DFT results

## rhombohedral ClHLi$_2$ (#166)
DFT-PBE results
volume: 13.3 Å³/atom

## tetragonal Hf$_3$O$_8$Zr (#111), -0.5% biaxial strain in the (001) plane
DFT-PBE results
volume: 11.1 Å³/atom

## LiSbO2 (P4mm), +0.8% uniaxial strain along [110]
DFT (LDA) results
volume: 13.8 Å³/atom

## orthorhombic CaO$_6$SrTi$_2$ (#63)
DFT-PBE results
volume: 11.8 Å³/atom

## wurtzite aluminum nitride (#186), -2.4% biaxial strain in the (0001) plane
MEAM (force field) results
volume: 10.2 Å³/atom
experiment: unstrained AlN (P63mc): volume 10.43 Å³/atom (diffraction)

## hexagonal N$_3$Ta$_2$V (#174)
DFT-PBE results
volume: 10.8 Å³/atom

## hexagonal I$_2$MoN$_2$W (#187)
PBE+D3(BJ) results
volume: 15.9 Å³/atom

## rhombohedral AuMn$_2$NiSb$_2$ (#160), -0.5% biaxial strain in the (0001) plane
DFT-PBE results
volume: 19.6 Å³/atom

## PbSnSbCl (Amm2)
DFT-PBEsol results
volume: 29.2 Å³/atom

## trigonal AlAsGaN (#156)
DFT-PBE results
volume: 17.1 Å³/atom

## rock-salt GeSe (Fm-3m)
DFT (LDA) results
volume: 20.9 Å³/atom
experiment: GeSe (Pnma): volume 22.57 Å³/atom (diffraction)

## orthorhombic AlSn$_3$V$_{12}$ (#47), +1.5% biaxial strain in the (100) plane
DFT-r2SCAN results
volume: 14.9 Å³/atom

## tetragonal HfN$_3$Zr$_2$ (#139), -1.6% uniaxial strain along [001]
DFT-PBEsol results
volume: 11.5 Å³/atom

## trigonal Hg$_2$SSe (#156), -3.6% biaxial strain in the (0001) plane
DFT-PBE results
volume: 27.7 Å³/atom

## B2 MgY
DFT-r2SCAN results
volume: 27.7 Å³/atom
experiment: volume 27.37 Å³/atom (diffraction)

## wurtzite InSb (P63mc), +1.5% uniaxial strain along [1-100]
DFT (LDA) results
volume: 34.0 Å³/atom
experiment: unstrained InSb (F-43m): volume 33.98 Å³/atom (diffraction)

## tetragonal Ba$_8$H$_2$OSb$_4$ (#139)
vdW-DF results
volume: 36.2 Å³/atom

## tetragonal AgCo (#99)
EAM (force field) results
volume: 14.2 Å³/atom

## orthorhombic Ge$_4$ScV (#22), -1% biaxial strain in the (010) plane
PET-OMat-S (machine-learned potential) results
volume: 16.4 Å³/atom

## AgInBi (Imm2), -2% uniaxial strain along [010]
PBE+D3(BJ) results
volume: 24.3 Å³/atom

## orthorhombic Ca$_3$OSi (#74)
PET-OMAD-S+D3(BJ) (machine-learned potential) results
volume: 19.4 Å³/atom
experiment: Ca3OSi (Pnma): volume 20.98 Å³/atom (diffraction)

## cubic AlLaNbO$_6$Pb (#216), at 20 GPa
DFT-r2SCAN results
volume: 11.1 Å³/atom

## orthorhombic F$_8$HfNa$_3$ (#63), -3% biaxial strain in the (010) plane
DFT-PBE results
volume: 15.3 Å³/atom

## tetragonal Pb$_3$SnTe$_4$ (#123)
AM05 results
volume: 33.6 Å³/atom